Compound & Space group & System & Method & Remark & Result & lab value \\
\hline
chalcopyrite copper indium disulfide & - & at 3 GPa & PBEsol & - & volume 20.1 Å³/atom & CuInS2 (I-42d) at ambient pressure: volume = 21.04 Å³/atom (diffraction) \\
VC (vanadium monocarbide) & Cmcm, no. 63 & - & PBEsol+DMFT & - & largest lasting moment of a d shell in the paramagnet 0.115 μB; largest instantaneous moment of a d shell 1.752 μB; mass enhancement of the quasiparticles 1.174 & - \\
Nb2VCN2 & P-3m1, no. 164 & - & AM05 & doubtful: it includes the strain energy of another functional's geometry & formation energy -1.06 eV/atom & - \\
BiAgSr2 & P4/mmm, no. 123 & started as P4/mmm (form 2) & rSCAN & doubtful: it includes the strain energy of another functional's geometry & formation energy -0.66 eV/atom & - \\
C4H3N3 & Pc, no. 7 & +4.5% uniaxial strain along [001] & r2SCAN+D3(BJ)-ATM & - & hole mass (harmonic mean over directions) 5.113 m_e; energy relative to the unstrained cell 2.787 meV/atom; uniaxial stress, positive in tension 1.709 GPa & - \\
ZrTaSe2Te2 & P-3m1 & at 2 GPa & r2SCAN+D3(BJ) & - & density of states within about 0.2 eV of the Fermi level 0.455 states/eV per atom & - \\
Ag2P2Se7 & C2/m & - & WC & - & density of states within about 0.4 eV of the Fermi level 0.797 states/eV per atom & - \\
AgHg2GaTe4 & I-4 & - & HSE06 & - & formation energy -0.33 eV/atom & - \\
Bi4InSe7 & P-3m1, no. 164 & +2% biaxial strain in the (0001) plane & LDA & doubtful: the average over energy may be far from the value at the Fermi level itself, and can even change the other way & density of states within about 0.4 eV of the Fermi level 0.253 states/eV per atom & - \\
AlCoRh & Fmmm, no. 69 & - & PBEsol & - & magnetic moment 0.59 μB/atom & - \\
fergusonite lutetium orthoniobate & - & - & HSE06 & - & shortest distance from O to its first shell of neighbours 1.842 Å; longest distance from O to its first shell of neighbours 1.912 Å & - \\
Al4CuCo & C2/m, no. 12 & - & PBEsol & - & calculated band gap 0.00 eV & - \\
PbCoSc2 & P4/mmm, no. 123 & - & PBEsol & - & volume 19.3 Å³/atom & - \\
Au4Cu4Ru & I4/mmm, no. 139 & - & HSE06 & - & density of states within about 0.2 eV of the Fermi level 0.376 states/eV per atom; spin polarisation near the Fermi level -47.75 %; largest spin moment on one atom 1.939 μB & - \\
Al2Ga2P3As & P3m1 & - & r2SCAN0 & - & calculated smallest direct gap 3.117 eV & - \\
SbSe2 & P-3m1 & - & PET-MAD-S 1.6 (machine-learned potential) & doubtful: it includes the strain energy of another functional's geometry & formation energy -0.17 eV/atom & - \\
Cu3PbTe2Se2 & Fmm2, no. 42 & - & PBEsol & - & elastic Debye temperature 176.1 K & - \\
CuCd7 & Fmmm, no. 69 & on the lattice of Ag7Cu & PBEsol & - & mean distance to the nearest neighbour 2.742 Å; mean distance from the Cd site to its 12 nearest neighbours 2.837 Å & - \\
ZrNbSi2Bi2 & P4mm & +2.4% uniaxial strain along [001], other dimensions held & PBEsol & doubtful & density of states within about 0.2 eV of the Fermi level 0.299 states/eV per atom & - \\
CuZnPd2Pt4Mg8 & P2/m, no. 10 & - & HSE06 & - & volume 15.8 Å³/atom & - \\
Cr6N & P-31m, no. 162 & - & PBEsol & - & calculated band gap 0.00 eV & - \\
SiC2N4 & Pn-3m, no. 224 & +3% biaxial strain in the (001) plane, other dimensions held & DSH & doubtful: the step to a band edge, which was taken from another method's bands, may not hold here & calculated smallest direct gap 7.477 eV & - \\
FeB2 (iron diboride) & P6/mmm, no. 191 & - & LDA & - & magnetic moment 0.00 μB/atom & - \\
Cs2TlAs & Amm2 & - & v2-sregTM & - & electron effective mass 0.61 m_e & - \\